Computed values

CoAl₂Si₂ [C2/m], (010) surface, thickness t = 5.5 Å by DFT-HSE06 → computed bandgap energy 0.00 eV
ZnHg₂In₃P₃S₃ [Cm] by DFT-r2SCAN → computed bandgap energy 0.72 eV
ErNiAl [P6̄2m] by HSE03 → computed bandgap energy 0.00 eV
Heusler TiCu₂Al by DFT-HSE06 → computed bandgap energy 0.00 eV
Ni₆CuAgSnPb₁₁ [Pm] by HISS → computed bandgap energy 0.00 eV
Co₂Ni₂Cu [P3̄m1], (101̄0) surface, thickness t = 4.3 Å by DFT-HSE06 → computed bandgap energy 0.00 eV
Ta₃MnRu₂ [P4/mmm], (110) surface, thickness t = 4.3 Å by DFT-r2SCAN → computed bandgap energy 0.00 eV
Au₃Cu₂In [Cmmm] by DFT-HSE06 → computed bandgap energy 0.00 eV
TaW₂Mo [Fm3̄m], (110) surface, thickness t = 4.5 Å by DFT-PBEsol → computed bandgap energy 0.00 eV
bowieite (Rh₂S₃), (010) surface, thickness t = 6.0 Å by DFT-HSE06 → computed bandgap energy 0.40 eV [experimental value: bulk Rh2S3 (Pbcn): band gap 0.8 eV (300 K, thermal activation)]
Na₃NbSe₄ [I4̄3m], (001) surface, thickness t = 18.4 Å by AM05 → computed bandgap energy 1.37 eV
Sr₂MgBiP [Cmc2₁] by GW (G0W0 from HSE06) → computed bandgap energy 1.17 eV